First-principles data

Crystal & Space group & Case & Method & Remark & Top optical phonon [cm⁻¹] & experimental value \\
\hline
ZnSnPBi & I2_12_12_1 & - & MACE-MPA-0+D3(BJ) (machine-learned potential) & doubtful: it relaxed to a cell whose proportions differ from the given one's by over 8%; without LO-TO splitting & 323 & - \\
NaCl-type aluminum arsenide & - & - & MS2 & without LO-TO splitting & 168 & AlAs (zinc blende, F-43m): highest zone-centre phonon = 363 cm⁻¹ (Raman) \\
high tridymite (silica) & - & [0001] axis strained by +1.6%, remaining dimensions unchanged & PET-OMAD-S (machine-learned potential) & without LO-TO splitting & 1202 & unstrained SiO2 (P42/mnm): highest zone-centre phonon = 966.2 cm⁻¹ (Raman) \\
galena (lead(II) sulfide) & - & - & revPBE & doubtful: the differences between the cells may be largely numerical noise or rounding; without LO-TO splitting & 61 & highest zone-centre phonon = 65 cm⁻¹ (at 300 K) \\
MgCuO2 & P3m1 & - & SevenNet-0 (machine-learned potential) & without LO-TO splitting & 513 & - \\
ZrAuSiAs & P4/nmm & - & SevenNet-l3i5 (machine-learned potential) & without LO-TO splitting & 298 & - \\
WPt & P4/mmm & - & PET-OMat-S (machine-learned potential) & without LO-TO splitting & 154 & - \\
TiCoAgAl & P4mm & (001) biaxial strain, ε_∥ = -3.6%, ε_⊥ = 0 & EAM (force field) & doubtful: it relaxed to a cell whose proportions differ from the given one's by over 8%; without LO-TO splitting & 311 & - \\
TeSO6 & R-3 & at 4.5 GPa & PBEsol & without LO-TO splitting & 799 & - \\
InBPAs & R3m & - & PBE+D3(BJ) & without LO-TO splitting & 720 & - \\
Sn3Zn2O5 & I4/mmm & - & PBEsol & without LO-TO splitting & 558 & - \\
L12 TaIr3 & Pm-3m & - & vdW-DF-C09 & without LO-TO splitting & 182 & - \\
tellurium-I & - & +2% biaxial strain parallel to (0001) & LDA & without LO-TO splitting & 127 & unstrained Te (trigonal, P3121): highest zone-centre phonon = 140 cm⁻¹ (300 K, Raman scattering) \\
AuCu3-type ScIn3 & Pm-3m & - & PET-OMat-S (machine-learned potential) & without LO-TO splitting & 175 & - \\
3R-MoS2 & R3m & +1.5% biaxial strain in the (0001) plane & r2SCAN+rVV10 & without LO-TO splitting & 461 & unstrained MoS2 (P63/mmc): highest zone-centre phonon = 470 cm⁻¹ (300 K, infrared reflectivity) \\
potassium calcium iodide & P4/mbm & - & PBE & without LO-TO splitting & 170 & - \\
Cd5ZnS5Se & P31m & - & Stillinger-Weber (force field) & without LO-TO splitting & 418 & - \\
antiperovskite Ti3InC & - & - & MACE-MPA-0 (machine-learned potential) & without LO-TO splitting & 391 & - \\
SnGe2O6 & C2/c & +0.5% biaxial strain in the (001) plane & rigid-ion Morse (force field) & without LO-TO splitting & 1026 & - \\
Li2AuIn & F-43m & under an applied pressure of 5 GPa & r2SCAN+SOC & without LO-TO splitting & 386 & - \\
Hg2Zn2SSe3 & Pm & - & Stillinger-Weber (force field) & without LO-TO splitting & 405 & - \\
Cd3SeTe2 & P3m1 & - & LDA & without LO-TO splitting & 187 & - \\
LuGa3O6 & R3 & - & MACE-MPA-0+D3(BJ) (machine-learned potential) & without LO-TO splitting & 649 & - \\
Ag3Cl2Br & P-6m2 & at the lattice parameters of Na3Cl2Br & PBE & without LO-TO splitting & 168 & - \\
wurtzite cadmium sulphide & - & -1% biaxial strain parallel to (10-10) & Stillinger-Weber (force field) & without LO-TO splitting & 388 & CdS (F-43m): highest zone-centre phonon = 246 cm⁻¹ (film, 4.1 nm, 100 K, in situ resonant Raman) \\
La3Tl & Pm-3m & - & PBE & without LO-TO splitting & 100 & - \\
cubic perovskite LAO & - & -1% biaxial strain parallel to (111) & r2SCAN & without LO-TO splitting & 691 & - \\
MnCoNiPb & F-43m & - & SevenNet-l3i5 (machine-learned potential) & without LO-TO splitting & 201 & - \\
cubic perovskite barium zirconate & - & +1.6% axial strain in the [111] direction & LDA & without LO-TO splitting & 521 & unstrained BaZrO3 (cubic perovskite, Pm-3m): highest zone-centre phonon = 516 cm⁻¹ (single crystal, infrared reflectivity with Kramers-Kronig analysis) \\
lanthanum scandate & P-3m1 & at the lattice parameters of LaYO3 & PBE & without LO-TO splitting & 595 & - \\
orthorhombic germanium selenide & - & - & LDA & without LO-TO splitting & 217 & GeSe (gamma, hexagonal layered, P63mc): highest zone-centre phonon = 269 cm⁻¹ (Raman spectroscopy) \\
WO3 & P4/nmm & -1.5% biaxial strain in the (001) plane & PET-OMat-S (machine-learned potential) & without LO-TO splitting & 1054 & - \\